Computed values

HSE gives BiO$_2$ (bismuth tetroxide) (C2/c) (under biaxial strain of +3% in the (001) plane, other dimensions fixed) a computed bandgap energy of 2.0 eV. When unstrained BiO2 (C2/c) is measured, the optical gap is 2.0 eV (at an unstated temperature).

BLYP+D3 gives Ba$_2$SrSn$_2$O$_7$ (I4/mmm) a computed bandgap energy of 2.0 eV.

HSE predicts that KRb2Ag3O6 (P2/m) has a computed bandgap energy of 2.4 eV.

WC gives Yb$_2$H$_3$Br (P$\bar{3}$m1) (remark: doubtful: the gap is so narrow that the bands may be crossed or inverted) a computed bandgap energy of 0.1 eV.

r²SCAN predicts that Ca$_8$Ir (Fm$\bar{3}$m) has a computed bandgap energy of 0.0 eV.

GW (G0W0@HSE06) predicts that MgIn2SnO6 (P-3m1) (on the lattice of MgGa2SnO6) has a computed bandgap energy of 3.1 eV.

HSE predicts that Sr$_2$SnMg$_2$Se$_5$ (I4mm) has a computed bandgap energy of 1.1 eV.

HSE predicts that delafossite CuAlO2 (R-3m) (+3% uniaxial strain along [1-100]) (remark: doubtful: the result may have an error that comes from the set-up or the analysis) has a computed bandgap energy of 3.4 eV.

r²SCAN predicts that Mn5In (Cmmm) (+2% uniaxial strain along [010]) (remark: doubtful: it relaxed to a cell whose proportions differ from the given one's by over 8%) has a computed bandgap energy of 0.0 eV.

HSE06+D3 gives LuI$_3$ (lutetium(III) iodide) (P6$_3$/m) a computed bandgap energy of 3.3 eV. As measured, LuI3 (R-3) has a band gap of 4.2 eV.

HSE predicts that Li$_3$Zn (Fm$\bar{3}$m) has a computed bandgap energy of 0.0 eV.

HSE12 gives MgV$_2$O$_5$ (Cmcm) (uniaxially strained by +2.4% along [001]) a computed bandgap energy of 4.2 eV.

r²SCAN predicts that Ti$_3$Ta$_5$ (P4/mmm) has a computed bandgap energy of 0.0 eV.

TPSS predicts that Al (Pm-3n) has a computed bandgap energy of 0.0 eV. In experiments on Al (phase not stated), the band gap is 0 eV (a metal, no gap).

HSE06+D3 predicts that ZrSnPtS6 (P3m1) (+0.5% biaxial strain in the (0001) plane) has a computed bandgap energy of 1.4 eV.

DFT-LDA gives TaWCo$_3$Ni$_3$ (Amm2) a computed bandgap energy of 0.0 eV.